Simulation summary

GGA-PBEsol gives hexagonal CoTi$_{3}$Hf$_{3}$Sb$_{2}$ in P$\bar{6}$2m, no. 189 an elastic constant C$_{33}$ of 197.0 GPa, an elastic constant C$_{44}$ of 78.68 GPa, a ν$_{H}$ of 0.276, a longitudinal sound speed in the polycrystalline material of 4.795 km s⁻¹, a speed of sound (shear waves, polycrystal) of 2.667 km s⁻¹ and a Debye characteristic temperature from elastic data of 334.1 K. HISS gives a sheet of MgVI4 in P2/m (1 layer) an ionization energy of 7.15 eV. mBEEF gives tetragonal SnTaTi$_{2}$ in P4/mmm, no. 123 a DOS within ~0.2 eV of E$_{F}$ of 0.680 states/eV per atom and a Fermi-surface average of v$_{F}$ of 3.705 10⁵ m/s. PET-MAD-S 1.6 (machine-learned potential) gives orthorhombic BiSeI in Pnma, no. 62 a volume of 35.0 A^3/atom. In experiments on BiSeI (Pnma), the volume is 32.34 Å³/atom (293 K, diffraction). r²SCAN gives an iridium atom occupying a germanium lattice site (IrGe) in rutile GeO$_{2}$ in P4$_{2}$/mnm, no. 136 (1 in 8) (remark: doubtful) a substitution energy E$_{sub}$ of 3.20 eV. optB88-vdW gives the neutral platinum self-interstitial (Pt$_{\mathrm{i}}$) in trigonal Pt$_{5}$S$_{4}$Se$_{6}$ in P$\bar{3}$m1, no. 164 (60-atom cell, from the pure elements) (remark: doubtful: it includes the strain energy of another functional's geometry) a defect formation enthalpy ΔH$_{f}$ of 1.55 eV. r²SCAN predicts that a (311)-oriented surface of L12 InPt$_{3}$ in Pm$\bar{3}$m, no. 221 (3.6 Å film) has an E$_{vac}$ − E$_{F}$ of 4.81 eV. GGA-PBEsol gives Ti6Rh7Al16 in Fm-3m a DOS within ~0.4 eV of E$_{F}$ of 0.557 states/eV per atom. r²SCAN gives a (001)-oriented surface of orthorhombic Pd$_{3}$Ta in Pmmn, no. 59 (4.8 Å film) a mean distance to the closest neighbouring atom of 2.613 Å, an extent of the slab's atomic coordinates along the surface normal of 3.118 Å and a separation of the closest pair of atoms of 2.573 Å. rSCAN predicts that a (001)-oriented surface of monoclinic Ge$_{2}$Si$_{3}$ in C2/c, no. 15 (15.5 Å film, hydrogen-capped) has a computed E$_{g}$^dir of 1.486 eV. r²SCAN+SOC gives a (100)-oriented surface of monoclinic TiZr$_{5}$C$_{6}$ in C2/m, no. 12 (6.9 Å film) a computed band gap E$_{g}$ of 0.00 eV. GGA-PBEsol predicts that hexagonal GaFe$_{6}$Mn in P$\bar{6}$m2, no. 187 (remark: doubtful) has a magnetization M of 0.73 μB/atom. AM05 predicts that orthorhombic WLaB$_{4}$ in Cmmm, no. 65 (remark: doubtful: it includes the strain energy of another functional's geometry) has a ΔE$_{f}$ of -0.50 eV per atom. MS-PBEl predicts that a neutral vanadium-on-zirconium antisite in rhombohedral Co$_{3}$VZr$_{2}$ in R$\bar{3}$m, no. 166 (24-atom cell, from the pure elements) (remark: doubtful: it includes the strain energy of another functional's geometry) has a defect formation enthalpy ΔH$_{f}$ of 0.40 eV. PET-MAD-S 1.6 (machine-learned potential) gives rhombohedral IrRu$_{4}$ in R$\bar{3}$m, no. 166 a volume of 13.7 A^3/atom. r²SCAN gives an aluminum atom occupying a cobalt lattice site (AlCo) in tetragonal CoRhTa$_{4}$ in P4/mcc, no. 124 (1 in 4) an a-axis length of 6.213 Å, a unit-cell parameter c of 5.091 Å, a mean dopant–neighbour distance over the 10 closest atoms of 2.645 Å and a per-atom volume change ΔV/V$_{0}$ of 1.489 %. GGA-PBEsol gives orthorhombic Ti$_{11}$SbAl$_{4}$C$_{8}$ in Aem2, no. 39 (far pair) a DOS within ~0.4 eV of E$_{F}$ of 0.354 states/eV per atom and a pair association energy (negative favors association) of 0.244 eV. HSE predicts that a phosphorus atom occupying a selenium lattice site (PSe) in monoclinic Sc$_{4}$SeTe$_{5}$ in C2/m, no. 12 (1 in 4) has a DOS within ~0.4 eV of E$_{F}$ of 0.170 states/eV per atom. LDA predicts that a film, in (100) orientation, of Ag$_{8}$Au$_{3}$ (about 9 Å thick ({510} on the underlying cubic axes), with Pd for the outermost Ag) has an E$_{vac}$ − E$_{F}$ of 4.79 eV. r²SCAN gives a (111) film of Fr2WBr6 (about 12 Å thick (on the ordered crystal's own axes), with Cl for the outermost Br) a DOS within ~0.2 eV of E$_{F}$ of 1.524 states/eV per atom. GGA-PBEsol gives Ca substituting for V in Zn3V2O8 in Cmce (1 in 4) (remark: doubtful) a substitution energy E$_{sub}$ of 5.90 eV. r²SCAN gives a (11$\bar{2}$0)-oriented surface of hexagonal SnIn in P$\bar{6}$m2, no. 187 (4.9 Å film) (remark: doubtful) a DOS within ~0.2 eV of E$_{F}$ of 0.606 states/eV per atom. GGA-PBEsol predicts that orthorhombic CoCu$_{2}$Ba$_{2}$O$_{2}$SeS in Cmmm, no. 65 has a computed band gap E$_{g}$ of 0.00 eV. GGA-PBEsol predicts that the (010) surface of Fe4Co4PtNi in Amm2 (5.4 Å film) has a DOS within ~0.2 eV of E$_{F}$ of 1.202 states/eV per atom, a spin polarization near E$_{F}$ of -65.66 % and a largest on-site spin moment of 2.973 Bohr magnetons.